{"compound": "Li₂Au", "space_group": "No. 140", "method": "PBE+D3(BJ)", "V/N [Å³/atom]": 16.7}
{"compound": "BaAl₂SnO₆", "space_group": "No. 123", "method": "SevenNet-l3i5 (machine-learned potential)", "V/N [Å³/atom]": 11.2}
{"compound": "YLi₃", "space_group": "No. 225", "method": "PBEsol", "D(E) averaged from about 0.2 eV below to about 0.2 eV above EF [states/eV per atom]": 1.216, "average Fermi velocity [10⁵ m/s]": 2.753, "C11 [GPa]": 16.94, "C12 [GPa]": 24.16, "C44 [GPa]": 2.43}
{"compound": "CoNiSnO₄", "space_group": "No. 74", "method": "PBE+U", "V/N [Å³/atom]": 11.8}
{"compound": "TaWCN", "space_group": "No. 25", "method": "MACE-MPA-0 (machine-learned potential)", "remark": "without LO-TO splitting", "ω_max(Γ) [cm^-1]": 538}
{"compound": "rutile TiO₂", "space_group": "No. 136", "system": "biaxially strained by -0.5% in the (001) plane", "method": "LDA", "computed smallest direct gap [eV]": 1.772, "experiment": "unstrained TiO2 (rutile, P42/mnm): smallest direct gap = 3.2 eV"}
{"compound": "Ta₃TiC₄", "space_group": "No. 47", "system": "uniaxial [010] strain of +3%", "method": "PBE", "maximum distance from C to its first-shell neighbors [angstrom]": 2.293, "average strain perpendicular to the loading direction [%]": -0.375}
{"compound": "MnFe₅", "space_group": "No. 164", "system": "biaxially strained by +1.5% in the (0001) plane, cell otherwise fixed", "method": "PBEsol", "D(E) averaged from about 0.2 eV below to about 0.2 eV above EF [states/eV per atom]": 1.078, "spin polarization P close to the Fermi level [%]": 46.19, "largest local spin magnetic moment μ_spin [μB]": 2.144, "average of the two in-plane principal stresses (tension taken as positive) [GPa]": 7.972}
{"compound": "Ca₂LaSiP", "space_group": "No. 99", "method": "r2SCAN", "calculated density [g/cm^3]": 2.792, "⟨dNN⟩ [angstrom]": 2.797, "a-axis length [angstrom]": 4.863, "c [angstrom]": 6.997, "mean distance between the silicon site and the 5 closest atoms [angstrom]": 2.773}
{"compound": "ordered In₀.₈Ga₀.₂N", "space_group": "No. 166", "method": "LDA", "remark": "doubtful: the gap is so narrow that the bands may be inverted", "harmonic mean of the directional hole effective masses [m_e]": 0.549}
{"compound": "Mg₃S₂Se", "space_group": "No. 164", "system": "biaxially strained by +1% in the (11-20) plane", "method": "GW (G0W0 from PBE)", "computed smallest direct gap [eV]": 4.085}
{"compound": "wurtzite InSb", "space_group": "No. 186", "system": "biaxially strained by +1% in the (10-10) plane", "method": "PET-MAD-S 1.6 (machine-learned potential)", "lowest zone-center optical phonon frequency (negative if imaginary) [cm^-1]": 34.64}
{"compound": "PbSi₅C₃Ge₃", "space_group": "No. 156", "system": "at 8 gigapascals", "method": "rev-vdW-DF2", "remark": "doubtful", "D(E) averaged from about 0.4 eV below to about 0.4 eV above EF [states/eV per atom]": 0.269}
{"compound": "AcH2", "space_group": "Fm-3m", "system": "-2.25% uniaxial strain along [111], other dimensions held", "method": "r2SCAN", "D(E) averaged from about 0.2 eV below to about 0.2 eV above EF [states/eV per atom]": 0.285, "average Fermi velocity [10⁵ m/s]": 6.010, "E_strained − E_unstrained [meV atom⁻¹]": 3.429, "uniaxial normal stress (compression negative) [GPa]": -2.851}
{"compound": "Ca₂GaGe", "space_group": "No. 38", "method": "PET-OMAD-S (machine-learned potential)", "remark": "without LO-TO splitting", "ω_max(Γ) [cm^-1]": 214}
{"compound": "SnS₂", "space_group": "No. 227", "method": "r2SCAN", "remark": "without LO-TO splitting", "ω_max(Γ) [cm^-1]": 322, "experiment": "SnS2 (P-3m1): highest zone-centre phonon = 339 cm⁻¹ (single crystal, room-temperature far-infrared reflectivity)"}